Calculated properties

[DFT-HSE06] Ba₂ZrTiO₆ (Fm-3m), neutral interstitial lithium, periodic cell with 40 atoms (remark: doubtful: the k-mesh, or the interpolation on it, may be too coarse): calculated largest eigenvalue gap in the neighborhood of the Fermi level = 3.856 eV; vs expt.: undoped Ba2ZrTiO6 (alloy, Pm-3m): band gap = 3.3 eV (diffuse reflectance)
[evGW@r2SCAN] Li₂InGaTe₄ (I-4): calculated largest eigenvalue gap in the neighborhood of the Fermi level = 3.034 eV, calculated gap between the highest occupied and lowest unoccupied levels = 3.034 eV
[DFT-HSE06] ilmenite-type zinc metatitanate (R-3), silicon on the zinc site, sublattice concentration 1/8: calculated largest eigenvalue gap in the neighborhood of the Fermi level = 3.513 eV, calculated gap between the highest occupied and lowest unoccupied levels = 0.280 eV, total spin moment ms of the cell = 2 μ_B, maximum site-projected spin moment = 0.408 μ_B; vs expt.: undoped ZnTiO3 (R-3): band gap = 3.06 eV
[B3PW91] β-Si3N4 (P63/m), Pb substituting for Si, 16.7% Pb: calculated largest eigenvalue gap in the neighborhood of the Fermi level = 3.457 eV, calculated gap between the highest occupied and lowest unoccupied levels = 3.457 eV; vs expt.: undoped Si3N4 (amorphous): band gap = 5.0 eV (stoichiometric)
[DFT-HSE06] Cu2TeSe3 (Cc), As substituting for Se (site 2 of 3), 1 in 18: calculated largest eigenvalue gap in the neighborhood of the Fermi level = 0.918 eV, calculated gap between the highest occupied and lowest unoccupied levels = 0.000 eV
[r2SCAN0] copper(I) tetracyanoborate (P-43m), phosphorus on the nitrogen site, sublattice concentration 1/16: calculated largest eigenvalue gap in the neighborhood of the Fermi level = 4.969 eV, calculated gap between the highest occupied and lowest unoccupied levels = 4.969 eV
[DFT-r2SCAN] Ruddlesden-Popper Ba2ZrO4 (I4/mmm), Lu substituting for Ba, 1 in 10: calculated largest eigenvalue gap in the neighborhood of the Fermi level = 3.708 eV, calculated gap between the highest occupied and lowest unoccupied levels = 0.000 eV
[DFT-HSE06] TlCdCl3 (Imma): calculated largest eigenvalue gap in the neighborhood of the Fermi level = 3.446 eV, calculated gap between the highest occupied and lowest unoccupied levels = 3.446 eV
[LMBJ] MgHg₂Zn₂Se₅ (I-4m2): calculated largest eigenvalue gap in the neighborhood of the Fermi level = 1.576 eV, calculated gap between the highest occupied and lowest unoccupied levels = 1.576 eV
[GW (G₀W₀@r2SCAN)] MgB4 (Pnma): calculated largest eigenvalue gap in the neighborhood of the Fermi level = 0.738 eV, calculated gap between the highest occupied and lowest unoccupied levels = 0.738 eV
[DFT-r2SCAN] GaAl4As3Sb2 (I-4m2), neutral Sb-on-Al antisite (site 2 of 2), 30-atom cell: calculated largest eigenvalue gap in the neighborhood of the Fermi level = 0.472 eV, calculated gap between the highest occupied and lowest unoccupied levels = 0.247 eV
[DFT-r2SCAN] Cs₂SnHg₂Te₄ (P-1), neutral missing mercury atom, periodic cell with 36 atoms (remark: doubtful: a reported test of magnetic order or of stability may not show what is said of it): calculated largest eigenvalue gap in the neighborhood of the Fermi level = 0.746 eV, calculated gap between the highest occupied and lowest unoccupied levels = 0.138 eV
[DFT-HSE06] LiAgAl2Se4 (I-42m), neutral Al vacancy, 40-atom cell: calculated largest eigenvalue gap in the neighborhood of the Fermi level = 2.002 eV, calculated gap between the highest occupied and lowest unoccupied levels = 0.076 eV, total spin moment ms of the cell = 3 μ_B, maximum site-projected spin moment = 0.274 μ_B
[MS-B86bl] anorpiment (As2S3) (P-1), Pb substituting for As (site 1 of 4), 1 in 16: calculated largest eigenvalue gap in the neighborhood of the Fermi level = 1.861 eV, calculated gap between the highest occupied and lowest unoccupied levels = 0.000 eV; vs expt.: undoped As2S3 (phase not stated): band gap = 2.6 eV
[DFT-PBEsol] zinc blende carborundum, bromine on the carbon site, dopant: Br, 12.5%: calculated largest eigenvalue gap in the neighborhood of the Fermi level = 0.973 eV, calculated gap between the highest occupied and lowest unoccupied levels = 0.000 eV; vs expt.: undoped SiC (3C, F-43m): band gap = 2.42 eV (indirect, cryogenic temperature)
[HSE06+D3(BJ)] Sb₂AsS₂ (C2/m), niobium on the antimony site (3-fold site), sublattice concentration 1/12: calculated largest eigenvalue gap in the neighborhood of the Fermi level = 0.211 eV, calculated gap between the highest occupied and lowest unoccupied levels = 0.211 eV
[DFT-HSE06] MgAg2GeO4 (I-4): calculated largest eigenvalue gap in the neighborhood of the Fermi level = 1.992 eV, calculated gap between the highest occupied and lowest unoccupied levels = 1.992 eV
[DFT-HSE06] andalusite (Al₂SiO₅), tellurium on the silicon site, sublattice concentration 1/4: calculated largest eigenvalue gap in the neighborhood of the Fermi level = 4.967 eV, calculated gap between the highest occupied and lowest unoccupied levels = 4.967 eV; vs expt.: undoped Al2SiO5 (andalusite, Pnnm): band gap = 9.2 eV (300 K, normal-incidence specular reflectance)
[DFT-HSE06] strontium dithionate, two-dimensional crystal: calculated largest eigenvalue gap in the neighborhood of the Fermi level = 7.244 eV, calculated gap between the highest occupied and lowest unoccupied levels = 7.244 eV
[DFT-HSE06] tetradymite-type Sb₂SeTe₂, aluminum on the antimony site, dopant: Al, 12.5%: calculated largest eigenvalue gap in the neighborhood of the Fermi level = 0.703 eV, calculated gap between the highest occupied and lowest unoccupied levels = 0.703 eV; vs expt.: undoped Sb2SeTe2 (R-3m): band gap = 0.34 eV (296 K, optical transmission)
[DFT-PBEsol] Rb₂PdH₆ (Fm-3m), neutral missing hydrogen atom, periodic cell with 36 atoms: calculated largest eigenvalue gap in the neighborhood of the Fermi level = 1.771 eV, calculated gap between the highest occupied and lowest unoccupied levels = 0.722 eV
[DFT-HSE06] ZnIn₂SnAs₄ (I-42m), tellurium on the arsenic site, sublattice concentration 1/16: calculated largest eigenvalue gap in the neighborhood of the Fermi level = 0.373 eV, calculated gap between the highest occupied and lowest unoccupied levels = 0.000 eV
[B3LYP] HfGe₂Si₃N₈ (R-3m), neutral antisite silicon on the germanium sublattice, periodic cell with 28 atoms: calculated largest eigenvalue gap in the neighborhood of the Fermi level = 2.957 eV, calculated gap between the highest occupied and lowest unoccupied levels = 2.957 eV
[DFT-HSE06] In₂GaAl₃Sb₆ (P2), magnesium on the indium site, sublattice concentration 1/4: calculated largest eigenvalue gap in the neighborhood of the Fermi level = 1.110 eV, calculated gap between the highest occupied and lowest unoccupied levels = 0.000 eV